Relaxed structures from a DFT study of interstitial Ti in Si2CN4 (Aea2)

They can include metastable forms and reference structures, such as a clean host or a free molecule. Learned potentials proposed many of the starting structures, and made any amorphous part.

A periodic cell (C24N96Si48Ti, charge -2), relaxed in r2SCAN:
169
Lattice="0 -13.9259 0 0 0 -14.5487 10.9346 -6.963 -7.2743" pbc="T T T"
N 10.802 -8.18 -21.526
N 10.245 -17.149 -21.064
Si 7.666 -18.089 -19.406
Si 10.409 -16.789 -19.395
Si 8.743 -9.809 -19.384
C 10.93 -13.967 -19.164
C 8.196 -6.99 -19.161
N 8.019 -5.799 -19.152
N 10.775 -15.16 -19.133
N 8.37 -8.183 -19.11
N 8.894 -17.15 -18.649
N 7.522 -10.776 -18.642
N 10.252 -10.176 -18.634
Si 8.74 -16.761 -16.975
Si 7.687 -11.129 -16.961
Si 4.947 -9.824 -16.962
Si 10.419 -9.819 -16.951
Si 6.002 -4.164 -16.965
N 8.312 -15.137 -16.793
C 8.215 -13.939 -16.755
N 8.093 -12.74 -16.688
N 5.334 -8.195 -16.697
N 10.839 -8.195 -16.71
C 5.483 -6.999 -16.739
N 5.637 -5.803 -16.727
N 7.509 -17.714 -16.221
N 10.242 -17.108 -16.221
N 6.165 -10.79 -16.213
N 3.43 -10.175 -16.218
N 8.883 -10.125 -16.227
N 4.76 -3.216 -16.227
Si 10.415 -16.558 -14.556
Si 0.534 -11.116 -14.575
Si 8.727 -9.745 -14.551
Si 2.181 -4.185 -14.566
Si 7.711 -18.011 -14.527
Si 4.923 -16.777 -14.548
N 10.805 -14.942 -14.546
Si 6.037 -11.141 -14.526
Si 3.279 -9.817 -14.542
N 5.246 -15.138 -14.327
C 5.48 -13.957 -14.305
N 0.191 -12.754 -14.292
N 2.945 -8.186 -14.26
N 8.298 -8.123 -14.326
C 2.736 -7.001 -14.32
C 8.201 -6.919 -14.323
N 2.554 -5.809 -14.306
N 8.098 -5.72 -14.267
C 0.025 -0.021 -14.306
N 5.682 -12.769 -14.249
N 6.157 -17.719 -13.804
N 8.888 -17.006 -13.807
N 2.048 -10.77 -13.797
N 7.54 -10.741 -13.793
N 4.795 -10.185 -13.796
N 10.255 -10.037 -13.816
N 0.682 -3.818 -13.792
N 3.406 -3.228 -13.802
C 10.882 -14.005 -13.648
Si 8.681 -16.552 -12.126
Si 2.21 -11.142 -12.122
Si 7.772 -11.14 -12.111
Si 4.979 -9.833 -12.12
Si 10.383 -9.644 -12.14
Si 0.526 -4.184 -12.117
Si 6.029 -4.155 -12.124
Si 3.253 -2.875 -12.123
N 2.881 -15.168 -11.87
N 8.067 -14.995 -11.91
C 2.732 -13.972 -11.901
C 8.794 -13.92 -11.895
N 2.581 -12.775 -11.875
N 10.827 -8.043 -11.87
C 5.517 -7.002 -11.893
N 0.151 -5.808 -11.863
N 5.681 -5.807 -11.881
Ti 10.597 -12.957 -11.827
N 8.519 -12.618 -11.848
N 5.356 -8.201 -11.849
N 7.525 -17.677 -11.388
N 10.216 -16.979 -11.38
N 0.699 -10.782 -11.365
N 6.196 -10.822 -11.389
N 3.448 -10.19 -11.378
N 8.862 -9.969 -11.385
N 2.033 -3.826 -11.354
N 4.764 -3.234 -11.376
C 10.879 -14.067 -10.07
Si 7.697 -18.027 -9.721
Si 4.924 -16.775 -9.708
Si 10.424 -16.621 -9.692
Si 6.04 -11.153 -9.712
Si 0.523 -11.113 -9.675
Si 3.284 -9.828 -9.703
Si 8.738 -9.733 -9.688
Si 2.181 -4.194 -9.671
C 5.493 -13.964 -9.469
C 2.759 -7.006 -9.457
N 8.059 -5.739 -9.454
C 0.032 -0.03 -9.459
N 5.256 -15.145 -9.44
N 0.169 -12.758 -9.432
N 5.705 -12.778 -9.413
N 2.955 -8.194 -9.444
C 8.22 -6.931 -9.414
N 2.598 -5.81 -9.428
N 8.38 -8.124 -9.3
N 10.84 -15.066 -9.239
N 6.159 -17.717 -8.957
N 7.532 -10.737 -8.95
N 4.799 -10.201 -8.96
N 3.405 -3.204 -8.95
N 8.895 -17.074 -8.944
N 2.053 -10.767 -8.944
N 10.245 -10.141 -8.943
N 0.659 -3.872 -8.92
Si 8.743 -16.744 -7.275
Si 2.178 -11.074 -7.251
Si 7.692 -11.123 -7.281
Si 4.959 -9.811 -7.291
Si 10.412 -9.798 -7.271
Si 6.002 -4.154 -7.285
Si 3.255 -2.812 -7.281
Si 0.483 -4.217 -7.21
N 5.369 -8.183 -7.066
C 5.49 -6.983 -7.068
N 2.922 -15.097 -7.029
C 2.723 -13.905 -7.029
C 8.219 -13.942 -7.017
N 2.528 -12.716 -6.969
N 8.076 -12.744 -7.025
N 5.616 -5.784 -7.011
N 8.337 -15.138 -6.921
N 0.114 -5.723 -6.582
N 7.514 -17.728 -6.53
N 6.171 -10.773 -6.523
N 0.682 -10.652 -6.531
N 8.898 -10.152 -6.513
N 3.444 -10.135 -6.527
N 2.038 -3.764 -6.534
N 4.775 -3.191 -6.531
Si 4.922 -16.779 -4.851
Si 0.488 -10.963 -4.856
Si 3.291 -9.751 -4.853
Si 2.15 -4.125 -4.87
Si 6.012 -11.135 -4.848
N 5.264 -15.147 -4.566
C 5.461 -13.958 -4.611
C 0.012 -13.802 -4.62
N 5.654 -12.768 -4.595
N 0.149 -12.609 -4.581
N 3.08 -8.083 -4.619
C 2.67 -6.951 -4.619
N 2.31 -5.793 -4.56
N 6.151 -17.731 -4.099
N 2.03 -10.648 -4.102
N 4.79 -10.177 -4.093
N 0.628 -3.724 -4.132
N 3.409 -3.232 -4.099
N 0.088 -5.806 -2.478
Si 2.179 -11.093 -2.445
Si 0.481 -4.208 -2.439
Si 3.241 -2.851 -2.425
C 2.724 -13.939 -2.257
N 2.574 -12.742 -2.27
N 2.879 -15.136 -2.2
N 0.67 -10.767 -1.695
N 2.014 -3.81 -1.687

A periodic cell (C24N96Si48Ti, charge -3, atomic moments summing to 0.6 μB), relaxed in r2SCAN with forces of up to 0.18 eV/Å left:
169
Lattice="0 -13.9259 0 0 0 -14.5487 10.9346 -6.963 -7.2743" pbc="T T T"
C 10.895 -20.794 -21.596
N 10.838 -8.078 -21.623
N 10.263 -16.895 -21.051
Si 7.738 -17.899 -19.403
Si 8.736 -9.65 -19.413
Si 10.473 -16.506 -19.335
N 8.477 -7.995 -19.158
C 8.287 -6.803 -19.182
Ti 9.325 -13.416 -19.147
N 8.107 -5.612 -19.149
N 10.85 -14.916 -18.989
N 6.184 -17.624 -18.657
N 7.46 -10.535 -18.666
N 10.231 -10.096 -18.659
N 8.919 -16.932 -18.632
C 8.483 -14.083 -17.38
N 8.254 -12.769 -17.401
Si 7.719 -11.2 -17.078
Si 4.979 -9.828 -16.97
Si 10.401 -9.792 -16.966
Si 6.045 -4.15 -17.006
Si 8.717 -16.592 -16.935
C 5.531 -7.003 -16.782
N 5.685 -5.806 -16.827
N 5.38 -8.199 -16.685
N 10.683 -8.143 -16.666
C 10.865 -6.95 -16.745
N 8.243 -15.019 -16.5
N 6.188 -10.849 -16.251
N 7.541 -17.72 -16.237
N 10.245 -17.078 -16.21
N 3.449 -10.166 -16.22
N 8.895 -10.233 -16.219
N 4.785 -3.254 -16.225
Si 7.698 -18.113 -14.577
Si 4.964 -16.822 -14.553
Si 6.02 -11.187 -14.57
Si 8.725 -9.858 -14.556
Si 10.421 -16.766 -14.542
Si 0.471 -10.997 -14.504
Si 3.29 -9.808 -14.54
Si 2.179 -4.151 -14.52
N 5.339 -15.2 -14.288
C 5.516 -14.011 -14.331
C 10.931 -13.963 -14.29
N 5.673 -12.816 -14.298
N 2.984 -8.159 -14.308
N 8.331 -8.226 -14.3
C 2.739 -6.977 -14.307
C 8.198 -7.028 -14.348
N 2.516 -5.792 -14.272
N 8.059 -5.83 -14.336
N 10.805 -15.158 -14.17
N 0.02 -12.626 -14.25
N 6.182 -17.787 -13.797
N 8.909 -17.171 -13.789
N 7.516 -10.817 -13.782
N 2.033 -10.733 -13.808
N 4.804 -10.217 -13.811
N 10.238 -10.189 -13.783
N 0.67 -3.747 -13.786
N 3.447 -3.223 -13.801
Si 8.744 -16.811 -12.121
Si 7.66 -11.173 -12.098
Si 2.164 -11.106 -12.129
Si 4.941 -9.873 -12.119
Si 10.379 -9.83 -12.11
Si 6.027 -4.217 -12.113
Si 0.561 -4.124 -12.081
Si 3.317 -2.809 -12.128
N 8.362 -15.187 -11.86
N 3.114 -15.073 -11.934
C 8.197 -13.994 -11.882
C 2.768 -13.918 -11.949
N 2.425 -12.764 -11.921
N 5.331 -8.235 -11.901
C 5.487 -7.041 -11.9
C 10.916 -7.003 -11.878
N 5.669 -5.847 -11.861
N 8.034 -12.801 -11.848
N 10.717 -8.191 -11.85
N 0.259 -5.723 -11.697
N 7.543 -17.785 -11.359
N 10.262 -17.152 -11.377
N 0.669 -10.709 -11.387
N 3.452 -10.254 -11.395
N 2.053 -3.645 -11.377
N 4.82 -3.233 -11.376
N 6.163 -10.811 -11.335
N 8.877 -10.206 -11.342
C 0.737 -6.954 -11.246
C 1.871 -7.051 -10.224
N 2.308 -8.26 -9.898
Si 3.122 -9.66 -9.773
Si 2.178 -4.309 -9.766
Si 7.712 -18.086 -9.663
Si 4.924 -16.818 -9.688
Si 10.415 -16.748 -9.71
Si 0.514 -11.078 -9.714
Si 8.683 -9.851 -9.656
N 2.39 -5.936 -9.708
Si 5.94 -11.132 -9.642
N 10.828 -15.115 -9.543
C 10.926 -13.917 -9.486
N 0.098 -12.719 -9.486
N 5.191 -15.157 -9.432
C 5.364 -13.961 -9.43
N 5.492 -12.757 -9.389
N 8.241 -8.219 -9.44
C 8.165 -7.011 -9.449
N 8.086 -5.805 -9.407
N 2.053 -10.813 -8.959
N 4.732 -10.052 -8.986
N 3.435 -3.358 -8.954
N 6.192 -17.721 -8.934
N 8.923 -17.1 -8.941
N 7.511 -10.879 -8.898
N 10.235 -10.119 -8.937
N 0.702 -3.76 -8.943
N 8.281 -14.875 -7.373
Si 8.731 -16.5 -7.296
Si 2.216 -11.158 -7.297
Si 4.916 -9.753 -7.303
Si 10.4 -9.714 -7.261
Si 0.528 -4.179 -7.297
Si 3.251 -2.903 -7.317
Si 7.724 -11.207 -7.169
Si 6.053 -4.106 -7.244
N 2.835 -15.189 -7.136
C 2.716 -13.989 -7.085
N 2.585 -12.792 -6.976
N 5.244 -8.117 -6.963
C 5.501 -6.936 -7.001
N 0.116 -5.8 -7.039
N 5.776 -5.759 -6.96
N 6.142 -10.742 -6.557
N 7.539 -17.547 -6.523
N 0.701 -10.799 -6.524
N 3.413 -10.169 -6.529
N 8.861 -10.003 -6.548
N 2.034 -3.83 -6.509
N 4.765 -3.193 -6.525
C 8.507 -13.988 -6.44
N 8.264 -12.661 -6.411
Si 4.929 -16.708 -4.86
Si 0.546 -11.149 -4.852
Si 6.002 -11.046 -4.876
Si 3.251 -9.81 -4.856
Si 2.198 -4.164 -4.835
N 5.204 -15.054 -4.639
C 5.437 -13.868 -4.637
N 0.177 -12.777 -4.57
N 5.635 -12.68 -4.575
N 2.842 -8.186 -4.596
C 2.701 -6.99 -4.603
N 2.556 -5.793 -4.541
N 2.05 -10.785 -4.083
N 4.76 -10.13 -4.099
N 0.684 -3.801 -4.081
N 3.424 -3.195 -4.093
Si 2.203 -11.118 -2.397
Si 0.514 -4.139 -2.399
Si 3.276 -2.854 -2.41
C 2.738 -13.95 -2.164
N 2.936 -15.14 -2.144
N 2.537 -12.761 -2.125
N 0.115 -5.756 -2.124
N 0.697 -10.723 -1.654
N 2.036 -3.792 -1.658

A periodic cell (C24N96Si48Ti, charge -1, atomic moments summing to 0.7 μB), relaxed in r2SCAN:
169
Lattice="0 -13.9259 0 0 0 -14.5487 10.9346 -6.963 -7.2743" pbc="T T T"
N 10.753 -8.125 -21.581
N 10.215 -17.093 -21.08
Si 7.648 -18.089 -19.401
Si 10.359 -16.713 -19.408
Si 8.74 -9.8 -19.399
N 10.598 -15.03 -19.19
C 8.218 -6.981 -19.157
N 8.428 -8.167 -19.104
N 8.019 -5.792 -19.149
N 8.867 -17.123 -18.643
N 7.514 -10.751 -18.647
N 10.249 -10.201 -18.639
Si 8.709 -16.781 -16.959
Si 7.665 -11.122 -16.969
Si 4.929 -9.793 -16.979
Si 10.417 -9.799 -16.966
Si 5.973 -4.16 -16.964
N 5.352 -8.17 -16.777
N 10.782 -8.159 -16.756
C 5.447 -6.97 -16.753
N 8.325 -15.153 -16.696
C 8.18 -13.956 -16.742
N 8.039 -12.758 -16.738
N 5.558 -5.769 -16.688
N 7.494 -17.754 -16.214
N 10.227 -17.133 -16.215
N 6.155 -10.752 -16.224
N 8.904 -10.172 -16.223
N 3.419 -10.128 -16.223
N 4.779 -3.154 -16.226
Si 4.945 -16.701 -14.553
Si 3.272 -9.625 -14.556
Si 7.62 -18.114 -14.529
Si 10.371 -16.775 -14.536
Si 0.548 -11.066 -14.531
Si 5.969 -11.065 -14.536
Si 8.744 -9.819 -14.543
N 2.91 -7.991 -14.478
Si 2.245 -4.158 -14.493
N 5.402 -15.094 -14.315
N 10.69 -15.141 -14.255
C 10.928 -13.961 -14.324
C 0.024 -13.897 -14.3
C 5.478 -13.889 -14.32
N 5.561 -12.688 -14.267
N 8.418 -8.183 -14.305
C 8.175 -7.003 -14.296
N 0.232 -12.71 -14.231
N 7.955 -5.818 -14.245
N 2.662 -5.681 -13.878
N 6.111 -17.72 -13.792
N 8.857 -17.16 -13.794
N 7.511 -10.768 -13.801
N 2.041 -10.618 -13.804
N 10.258 -10.197 -13.797
N 4.786 -10.063 -13.808
N 0.693 -3.759 -13.802
N 3.409 -3.04 -13.812
C 2.901 -6.959 -13.737
Si 8.67 -16.815 -12.117
Si 7.64 -11.135 -12.122
Si 2.233 -10.946 -12.13
Si 10.413 -9.841 -12.117
Si 4.981 -9.613 -12.134
Si 5.875 -4.172 -12.112
Si 0.572 -4.108 -12.137
Si 3.283 -2.651 -12.137
C 8.123 -13.987 -11.886
C 2.717 -13.781 -11.885
N 7.965 -12.79 -11.879
N 2.592 -12.586 -11.863
N 10.781 -8.21 -11.861
N 5.536 -8.025 -11.941
C 0.08 -6.942 -11.905
C 4.846 -6.949 -11.938
N 5.063 -5.649 -11.864
N 8.274 -15.187 -11.836
N 2.825 -14.986 -11.844
Ti 2.998 -5.917 -11.81
N 0.526 -5.804 -11.841
N 7.45 -17.818 -11.392
N 10.202 -17.17 -11.381
N 4.796 -16.927 -11.379
N 6.145 -10.699 -11.384
N 0.695 -10.628 -11.378
N 8.901 -10.212 -11.375
N 3.442 -9.993 -11.382
N 2.104 -3.712 -11.407
C 2.881 -7.024 -10.004
Si 7.615 -18.125 -9.706
Si 10.37 -16.791 -9.711
Si 4.935 -16.674 -9.681
Si 0.548 -11.075 -9.719
Si 5.976 -11.053 -9.714
Si 8.747 -9.816 -9.71
Si 3.26 -9.645 -9.69
N 2.689 -5.745 -9.736
Si 2.251 -4.143 -9.699
N 0.19 -12.731 -9.551
N 10.706 -15.154 -9.472
C 10.911 -13.968 -9.457
C 0.018 -13.925 -9.536
N 5.592 -12.683 -9.458
N 8.415 -8.183 -9.456
C 8.167 -7.005 -9.461
C 5.45 -13.877 -9.417
N 7.938 -5.823 -9.388
N 5.31 -15.072 -9.303
N 2.879 -8.066 -9.254
N 6.123 -17.698 -8.951
N 8.857 -17.166 -8.965
N 7.51 -10.752 -8.953
N 2.054 -10.713 -8.971
N 0.717 -3.795 -8.959
N 10.262 -10.167 -8.946
N 4.779 -10.091 -8.941
N 3.418 -3.127 -8.936
Si 8.698 -16.767 -7.299
Si 2.196 -11.089 -7.303
Si 7.667 -11.112 -7.279
Si 4.929 -9.767 -7.266
Si 10.407 -9.763 -7.281
Si 0.553 -4.178 -7.285
Si 5.964 -4.146 -7.277
Si 3.252 -2.801 -7.256
N 8.3 -15.137 -7.078
C 8.179 -13.938 -7.068
N 2.554 -12.727 -7.059
N 0.212 -5.812 -7.051
C 2.71 -13.92 -7.035
N 8.061 -12.738 -6.998
C 5.442 -6.963 -7.008
N 5.565 -5.763 -7.019
N 2.857 -15.116 -6.948
N 5.339 -8.162 -6.914
N 7.488 -17.727 -6.527
N 0.679 -10.759 -6.527
N 6.152 -10.759 -6.53
N 3.419 -10.161 -6.518
N 8.892 -10.141 -6.529
N 2.052 -3.802 -6.517
N 4.768 -3.163 -6.511
Si 0.517 -11.144 -4.854
Si 6 -11.119 -4.856
Si 4.924 -16.754 -4.832
Si 3.253 -9.812 -4.845
Si 2.21 -4.173 -4.842
C 5.476 -13.943 -4.6
N 0.171 -12.783 -4.617
N 5.656 -12.752 -4.596
N 2.889 -8.186 -4.569
C 2.745 -6.991 -4.611
N 2.602 -5.794 -4.592
C 0.006 -0.052 -4.629
N 5.302 -15.135 -4.542
N 6.14 -17.733 -4.094
N 2.025 -10.77 -4.093
N 4.769 -10.18 -4.101
N 0.699 -3.834 -4.078
N 3.411 -3.192 -4.085
Si 2.202 -11.104 -2.407
Si 0.549 -4.194 -2.395
Si 3.247 -2.835 -2.406
C 2.703 -13.94 -2.179
N 2.575 -12.741 -2.153
N 2.824 -15.142 -2.149
N 0.159 -5.813 -2.117
N 0.674 -10.758 -1.672
N 2.073 -3.854 -1.645

A periodic cell (C24N96Si48Ti, charge +1, atomic moments summing to 0.8 μB), relaxed in r2SCAN:
169
Lattice="0 -13.9259 0 0 0 -14.5487 10.9346 -6.963 -7.2743" pbc="T T T"
N 10.239 -17.131 -21.075
Si 7.654 -18.025 -19.404
Si 10.417 -16.778 -19.39
Si 8.768 -9.726 -19.394
C 8.222 -6.913 -19.161
N 8.013 -5.728 -19.155
N 10.82 -15.159 -19.148
N 8.441 -8.099 -19.113
N 8.882 -17.077 -18.652
N 7.532 -10.687 -18.661
N 10.273 -10.13 -18.655
Si 8.73 -16.72 -16.976
Si 7.699 -11.078 -16.992
Si 4.931 -9.789 -16.968
Si 10.43 -9.767 -16.973
Si 6.004 -4.15 -16.984
C 8.206 -13.902 -16.752
N 8.324 -15.102 -16.69
N 8.075 -12.704 -16.749
N 5.234 -8.155 -16.655
N 10.832 -8.155 -16.71
C 5.432 -6.966 -16.72
N 5.619 -5.774 -16.719
N 7.508 -17.697 -16.23
N 10.246 -17.074 -16.233
N 6.176 -10.74 -16.234
N 3.427 -10.233 -16.22
N 8.903 -10.109 -16.229
N 4.772 -3.182 -16.228
Si 7.666 -18.044 -14.554
Si 4.904 -16.763 -14.557
Si 10.402 -16.72 -14.559
Si 0.507 -11.13 -14.552
Si 6.046 -11.108 -14.562
Si 8.747 -9.747 -14.553
Si 3.249 -9.902 -14.538
Si 2.186 -4.289 -14.55
C 0.109 -13.99 -14.36
C 5.342 -13.916 -14.35
N 0.054 -12.796 -14.368
N 5.763 -12.8 -14.35
N 10.759 -15.095 -14.282
N 4.84 -15.044 -14.318
C 10.922 -13.901 -14.29
N 2.851 -8.276 -14.274
N 8.362 -8.125 -14.288
C 2.745 -7.08 -14.298
C 8.166 -6.936 -14.303
N 2.648 -5.874 -14.264
N 7.955 -5.749 -14.253
N 0.289 -1.293 -14.323
Ti 2.552 -14.973 -14.135
N 6.157 -17.621 -13.79
N 8.887 -17.091 -13.804
N 2.035 -10.888 -13.807
N 7.534 -10.728 -13.798
N 4.772 -10.24 -13.803
N 10.255 -10.104 -13.795
N 0.679 -3.916 -13.793
N 3.358 -3.209 -13.825
C 2.599 -13.88 -12.407
Si 8.725 -16.726 -12.129
N 2.772 -15.17 -12.13
Si 2.203 -11.237 -12.092
Si 7.688 -11.078 -12.114
Si 4.921 -9.808 -12.135
Si 10.416 -9.757 -12.12
Si 0.521 -4.203 -12.09
Si 5.989 -4.132 -12.12
Si 3.225 -2.854 -12.092
N 5.272 -8.158 -11.959
C 5.445 -6.964 -11.964
N 8.353 -15.098 -11.867
C 8.217 -13.899 -11.888
N 8.078 -12.702 -11.856
C -0.001 -6.999 -11.852
N 5.613 -5.767 -11.933
N 10.835 -8.147 -11.828
N 0.112 -5.801 -11.767
N 2.545 -12.832 -11.673
N 7.499 -17.688 -11.375
N 10.239 -17.097 -11.378
N 0.677 -10.8 -11.373
N 6.169 -10.727 -11.373
N 3.412 -10.183 -11.395
N 8.898 -10.096 -11.366
N 2.047 -3.856 -11.356
N 4.758 -3.177 -11.376
Si 7.652 -18.04 -9.696
Si 10.4 -16.764 -9.702
Si 4.919 -16.717 -9.701
Si 0.522 -11.12 -9.69
Si 6.017 -11.088 -9.696
Si 3.261 -9.803 -9.724
Si 8.76 -9.742 -9.686
Si 2.205 -4.173 -9.667
N 5.275 -15.09 -9.468
C 5.479 -13.901 -9.47
N 2.908 -8.168 -9.484
C 2.749 -6.976 -9.451
N 10.849 -15.163 -9.411
C 0.008 -13.917 -9.427
N 5.707 -12.72 -9.409
N 8.477 -8.108 -9.369
C 8.239 -6.926 -9.44
N 2.598 -5.781 -9.358
N 8.02 -5.742 -9.441
N 0.1 -12.718 -9.343
N 4.782 -10.135 -8.961
N 6.14 -17.678 -8.947
N 8.883 -17.082 -8.95
N 2.038 -10.737 -8.949
N 7.528 -10.692 -8.947
N 10.275 -10.153 -8.948
N 0.686 -3.798 -8.941
N 3.412 -3.164 -8.946
Si 8.731 -16.7 -7.276
Si 2.21 -11.081 -7.279
Si 7.703 -11.045 -7.273
Si 10.467 -9.834 -7.275
Si 4.942 -9.748 -7.293
Si 0.527 -4.131 -7.264
Si 5.985 -4.1 -7.268
Si 3.251 -2.787 -7.273
N 2.871 -15.093 -7.008
N 8.424 -15.055 -7.025
C 2.725 -13.896 -7.032
C 8.266 -13.858 -7.034
N 2.58 -12.701 -6.979
N 8.125 -12.659 -6.983
N 5.304 -8.117 -7.042
C 5.465 -6.921 -7.048
N 0.146 -5.745 -6.957
N 5.632 -5.728 -6.993
N 7.496 -17.642 -6.524
N 0.692 -10.717 -6.533
N 6.182 -10.691 -6.532
N 3.432 -10.108 -6.53
N 8.926 -10.038 -6.538
N 2.046 -3.768 -6.523
N 4.766 -3.134 -6.51
Si 0.524 -11.087 -4.869
Si 6.021 -11.06 -4.862
Si 3.276 -9.754 -4.858
Si 2.201 -4.129 -4.855
Si 4.921 -16.693 -4.835
C 0.028 -13.911 -4.612
C 5.474 -13.881 -4.603
N 0.172 -12.715 -4.594
N 5.665 -12.692 -4.602
N 2.896 -8.132 -4.579
C 2.761 -6.934 -4.606
N 2.634 -5.735 -4.564
N 5.275 -15.07 -4.529
N 6.134 -17.681 -4.102
N 2.046 -10.727 -4.116
N 4.787 -10.117 -4.1
N 0.683 -3.796 -4.103
N 3.389 -3.117 -4.087
Si 2.187 -11.114 -2.46
Si 0.518 -4.189 -2.442
Si 3.241 -2.872 -2.405
N 2.541 -12.805 -2.295
C 2.675 -13.986 -2.179
C 0.008 -7 -2.19
N 0.11 -5.799 -2.177
N 2.776 -15.185 -1.885
N 0.677 -10.806 -1.687
N 2.046 -3.881 -1.674

A periodic cell (C24N96Si48Ti, charge +3, atomic moments summing to 0.9 μB), relaxed in r2SCAN:
169
Lattice="0 -13.9259 0 0 0 -14.5487 10.9346 -6.963 -7.2743" pbc="T T T"
N 10.819 -8.161 -21.565
N 10.224 -17.112 -21.096
Si 7.664 -18.105 -19.405
Si 10.357 -16.738 -19.433
Si 8.73 -9.806 -19.415
N 10.73 -15.034 -19.232
N 8.497 -8.17 -19.095
C 8.276 -6.983 -19.141
N 8.079 -5.793 -19.123
N 8.87 -17.086 -18.666
N 7.508 -10.749 -18.659
N 10.234 -10.291 -18.648
Si 8.71 -16.755 -16.977
Si 7.671 -11.116 -16.985
Si 4.94 -9.783 -17.013
Si 10.394 -9.804 -16.986
Si 5.983 -4.162 -16.983
N 10.838 -8.182 -16.838
N 8.348 -15.132 -16.699
C 8.193 -13.936 -16.735
N 8.053 -12.738 -16.713
N 5.297 -8.16 -16.725
C 5.437 -6.963 -16.735
N 5.56 -5.764 -16.661
N 3.414 -10.134 -16.259
N 7.505 -17.746 -16.238
N 10.225 -17.133 -16.231
N 6.157 -10.739 -16.242
N 8.894 -10.145 -16.23
N 4.783 -3.149 -16.244
Si 7.644 -18.099 -14.566
Si 10.38 -16.774 -14.552
Si 4.948 -16.672 -14.592
Si 0.53 -11.104 -14.559
Si 6.002 -11.082 -14.574
Si 3.279 -9.768 -14.608
Si 8.742 -9.794 -14.55
Si 2.22 -4.066 -14.565
N 2.953 -8.046 -14.427
N 5.35 -15.078 -14.26
N 10.728 -15.143 -14.291
C 0.066 -13.929 -14.292
C 5.46 -13.877 -14.306
N 5.561 -12.679 -14.272
N 8.394 -8.161 -14.301
C 8.157 -6.981 -14.292
C 2.848 -6.871 -14.301
N 0.271 -12.741 -14.222
N 7.89 -5.804 -14.205
N 2.798 -5.655 -14.001
N 6.12 -17.688 -13.825
N 8.868 -17.156 -13.809
N 7.507 -10.748 -13.803
N 2.028 -10.615 -13.805
N 10.249 -10.176 -13.801
N 4.78 -10.086 -13.819
N 0.688 -3.808 -13.818
N 3.402 -3.045 -13.819
Si 0.546 -4.158 -12.156
Si 5.985 -4.121 -12.175
Si 3.269 -2.615 -12.167
Si 8.713 -16.8 -12.135
Si 7.681 -11.163 -12.138
Si 2.197 -10.968 -12.137
Si 4.968 -9.836 -12.139
Si 10.41 -9.82 -12.118
C 0.278 -6.985 -11.953
C 5.45 -6.983 -11.97
N 5.268 -5.745 -11.969
C 8.162 -13.994 -11.905
C 2.785 -13.769 -11.859
N 8.013 -12.797 -11.903
N 2.633 -12.582 -11.866
N 5.442 -8.164 -11.908
N 0.857 -5.877 -11.904
Ti 3.182 -5.474 -11.88
N 8.295 -15.192 -11.847
N 2.95 -14.968 -11.781
N 10.771 -8.201 -11.842
N 7.467 -17.79 -11.392
N 10.221 -17.162 -11.389
N 6.154 -10.788 -11.381
N 0.691 -10.64 -11.38
N 8.89 -10.199 -11.381
N 3.424 -9.985 -11.385
N 2.086 -3.697 -11.398
N 4.669 -3.299 -11.378
N 2.807 -5.661 -9.799
Si 7.641 -18.136 -9.702
Si 4.944 -16.753 -9.692
Si 10.379 -16.79 -9.719
Si 0.525 -11.092 -9.717
Si 6.006 -11.135 -9.692
Si 3.29 -9.768 -9.677
Si 8.741 -9.839 -9.707
N 5.396 -15.145 -9.635
C 0.054 -13.945 -9.571
Si 2.209 -4.01 -9.65
C 5.489 -13.944 -9.547
N 0.231 -12.751 -9.548
C 8.169 -7.032 -9.477
C 2.867 -6.879 -9.54
N 7.957 -5.845 -9.483
N 10.733 -15.161 -9.448
C 10.932 -13.973 -9.449
N 5.58 -12.749 -9.425
N 8.355 -8.22 -9.422
N 2.972 -8.056 -9.405
N 6.12 -17.758 -8.96
N 8.862 -17.168 -8.972
N 7.524 -10.81 -8.956
N 2.034 -10.677 -8.965
N 10.263 -10.179 -8.962
N 4.798 -10.126 -8.957
N 0.69 -3.808 -8.95
N 3.421 -3.088 -8.922
Si 8.697 -16.781 -7.303
Si 2.196 -11.089 -7.288
Si 7.684 -11.15 -7.274
Si 4.957 -9.8 -7.26
Si 10.396 -9.77 -7.302
Si 0.539 -4.171 -7.256
Si 5.976 -4.171 -7.266
Si 3.268 -2.775 -7.221
N 2.585 -12.712 -7.096
C 0 -6.995 -7.058
N 0.222 -5.809 -7.06
N 8.313 -15.159 -7.044
C 8.202 -13.958 -7.041
C 2.736 -13.903 -7.037
N 8.107 -12.756 -6.969
N 5.356 -8.183 -7.001
C 5.46 -6.983 -7.025
N 5.549 -5.78 -7.005
N 2.886 -15.096 -6.932
N 7.502 -17.76 -6.537
N 0.679 -10.763 -6.541
N 6.16 -10.796 -6.539
N 3.42 -10.131 -6.545
N 8.894 -10.145 -6.542
N 2.058 -3.795 -6.532
N 4.792 -3.161 -6.526
Si 0.524 -11.149 -4.868
Si 5.997 -11.138 -4.859
Si 3.255 -9.795 -4.862
Si 2.214 -4.172 -4.853
Si 4.948 -16.752 -4.844
C 5.487 -13.949 -4.585
N 0.165 -12.776 -4.62
N 5.64 -12.754 -4.566
N 2.882 -8.18 -4.566
C 2.745 -6.984 -4.612
N 2.609 -5.787 -4.596
C 0.003 -0.045 -4.623
N 5.34 -15.145 -4.538
N 6.148 -17.757 -4.111
N 2.038 -10.774 -4.12
N 4.776 -10.161 -4.126
N 0.692 -3.836 -4.102
N 3.421 -3.185 -4.114
Si 3.263 -2.811 -2.451
Si 2.193 -11.131 -2.447
Si 0.541 -4.202 -2.428
C 2.717 -13.939 -2.185
N 2.602 -12.74 -2.155
N 2.831 -15.14 -2.141
N 0.211 -5.823 -2.096
N 0.677 -10.776 -1.688
N 2.076 -3.834 -1.686
